Formula & Symmetry & System & Functional & Remark & Result & experiment \\
\hline
PtNiCu2 & I-4m2 & - & PBEsol & - & speed of sound (shear waves, polycrystal) 2.309 km/s; Debye temperature (elastic) 336.8 K & - \\
TiIrZnAl & F-43m & - & PBEsol & - & average electron effective mass 1.26 m₀ & - \\
CoPtF₆ & R3̄, No. 148 & -1.6% (101̄0) biaxial strain & SevenNet-l3i5 (machine-learned potential) & - & volume per atom 13.0 Å^3/atom & unstrained CoPtF6 (R-3): volume 12.46 Å³/atom (diffraction) \\
InGa₂BSb₄ & R3m, No. 160 & - & HSE06 & - & formation energy 0.08 eV/atom & - \\
BaSr₂Cu₃O₆ & C2/m, No. 12 & - & PBEsol+DMFT & - & highest long-lived on-site d-electron moment in the paramagnetic (PM) phase 0.221 μ_B; maximum instantaneous local moment of a d shell 0.900 μ_B; mass enhancement factor 1.345 & - \\
TiW3 & Immm & - & PBEsol & - & volume per atom 15.6 Å^3/atom & - \\
CrRh & Pmma, No. 51 & P = 6 GPa & SevenNet-l3i5 (machine-learned potential) & - & volume per atom 12.8 Å^3/atom & - \\
FeSeS & Pmn21 & - & SOGGA & without LO-TO splitting & top zone-centre optical mode 435 cm-1 & - \\
antiperovskite Co₃InN & - & - & r2SCAN & - & net magnetization 0.66 μB per atom & - \\
WRu₂ & P6₃/mmc, No. 194 & - & PBEsol & - & resistivity ρ at 300 K 16.3 μΩ-cm & - \\
Y₂GeS & R3̄m, No. 166 & - & WC & - & density of states within about 0.2 eV of the Fermi energy 0.303 states/eV per atom; average Fermi velocity 4.469 10⁵ m/s & - \\
Pd2In3 & P-3m1 & +2% uniaxial strain along [11-20], other dimensions held & HSE06 & - & density of states within about 0.2 eV of the Fermi energy 0.236 states/eV per atom; ΔE vs. the undeformed cell 3.371 meV/atom; axial stress under uniaxial loading (tensile positive) 2.812 GPa & - \\
Ti₂Au₃ & C2/m, No. 12 & - & r2SCAN & - & crystallographic density D_x 13.49 g/cc; mean NN distance 2.829 angstrom; unit cell dimension a 9.111 angstrom; unit-cell parameter b 4.029 angstrom; c-axis lattice parameter 6.474 angstrom; conventional unit cell angle β 134.6 degrees & - \\
TiSe & P6₃/mmc, No. 194 & - & PBEsol+DMFT & - & highest long-lived on-site d-electron moment in the paramagnetic (PM) phase 0.193 μ_B; maximum instantaneous local moment of a d shell 1.651 μ_B; mass enhancement factor 1.290 & - \\
LaCo₂Ge₂ & I4/mmm, No. 139 & - & r2SCAN & - & softest optical mode frequency at q = 0 (negative if unstable) 128.5 cm-1 & - \\
Pt₂PdCu₃ & P4/mmm, No. 123 & - & PBEsol & - & softest optical mode frequency at q = 0 (negative if unstable) 67.86 cm-1 & - \\